First-principles data

We ran r²SCAN+rVV10 on BiSn2Sr(0001) (R-3m) and found that its specific surface energy is 0.48 J/m^2.
When 4H-SnS2 (P63mc) is calculated with HSE06+D3, the magnetic moment is 0.00 μ_B/atom.
We ran HSE on La2MoO6 (I-42m) and found that its average volume per atom is 16.5 Å3/atom. Measurements on it find a volume of 14.85 Å³/atom (diffraction).
We ran r²SCAN on CoLa2Si (P63/mmc) and found that its formation energy per atom is -0.43 eV/atom.
We ran HSEsol on Ag5Al5BeTe12Zn (C2) and found that its average volume per atom is 28.9 Å3/atom.
We ran r²SCAN+rVV10, against HSE06's band edges on boron replacing carbon (B_C) in C14GeSi13 (P3) and found that its acceptor CTL w.r.t. VBM is 0.65 eV and its ionisation energy of the defect's deepest level with respect to the closer band edge is 0.65 eV.
When CaCdO2 (R-3m) is calculated with r²SCAN, the formation energy per atom is -2.25 eV/atom.
We ran r²SCAN on pentavanadium octasulfide(101) (P2/m) and found that its r2SCAN energy change on adsorption of N2 without dissociation is -0.66 eV.
When Ca3Cd2As2Se2 (R-3m) is calculated with r²SCAN, the density is 4.78 g/cc, the E_compound − E_competing phases is 12 meV/atom and the atomisation energy per atom is 3.57 eV/atom.
We ran r²SCAN+rVV10 on MgAl2Te4 (I-4) and found that its formation energy per atom is -0.69 eV/atom.
We ran r²SCAN on Mg11S16TiZn4 (P1) and found that its density is 2.58 g/cc, its E_compound − E_competing phases is 68 meV/atom and its atomisation energy per atom is 3.83 eV/atom.
We ran r²SCAN on Ba3Bi2O8 (C2/c) (no spin) and found that its average volume per atom is 17.8 Å3/atom.
When Mg4O32PbSn3Te2Zn14 (C2) (start: r²SCAN) is calculated with GW (G0W0@r²SCAN), the calculated E_gap is 3.58 eV.
When Ba4Sb2Te(130) (Pbam) is calculated with r²SCAN+rVV10, the specific surface energy is 0.50 J/m^2.
We ran BEEF-vdW on KBiO3 (Pnma) and found that its magnetic moment is 0.00 μ_B/atom.
When Cs2AgVS4 (Fddd) is calculated with r²SCAN, the density is 3.63 g/cc, the E_compound − E_competing phases is -52 meV/atom and the atomisation energy per atom is 3.76 eV/atom.
When NRu2Sc3Zn (Fd-3m) is calculated with r²SCAN, the incompressibility is 147 GPa.
We ran r²SCAN+U on Mn8Sb16O33 (P1) and found that its incompressibility is 51 GPa.
We ran r²SCAN on the (010) surface of Co2NiSi6 (Immm) (no spin) and found that its specific surface energy is 1.84 J/m^2.
We ran r²SCAN+rVV10 on GaLa2N3(010) (C2/c) (remark: about 1.5 eV more on a face of like energy) and found that its semilocal IP is 2.51 eV and its electron affinity (semilocal DFT) is 0.44 eV.
We ran r²SCAN on CdPb2S3 (P21/m) and found that its high-frequency dielectric constant ε∞ (r2SCAN) is 11.52.
We ran r²SCAN+rVV10 on AcClS (Pbca) and found that its calculated direct band gap is 3.74 eV.
We ran r²SCAN on KN16O8Ti20 (P-3m1) and found that its formation energy per atom is -2.27 eV/atom.
When CaCuN (P42/mmc) is calculated with r²SCAN, the average volume per atom is 15.1 Å3/atom.
When Ba8Zr3TiSe2S14 (C2/m) is calculated with vdW-DF3-opt2, the formation energy per atom is -2.01 eV/atom.
We ran the study of adsorption in HSE06+D4 (starting from r²SCAN's structures) on bismuth tungsten oxide(101) (P212121) (slab: large) and found that its HSE06-D4 adsorption energy of OH is 1.40 eV.
When Ge4N18Ti11(001) (C2/m) is calculated with r²SCAN, the specific surface energy is 0.09 J/m^2.
When GaMoO4 (C2/m) is calculated with r²SCAN, the formation energy per atom is -2.02 eV/atom.
When Cu2O3 (Fdd2) (no spin) is calculated with r²SCAN+U, the density is 5.89 g/cc.
When C3K2O6Zr6 (P-31m) is calculated with r²SCAN, the magnetic moment is 0.00 μ_B/atom.
We ran r²SCAN on Li2O16Sc2TeW3 (P2) and found that its formation energy per atom is -2.50 eV/atom.
When Ag2SbTb5(103) (I4/mcm) is calculated with r²SCAN+rVV10, the specific surface energy is 1.27 J/m^2.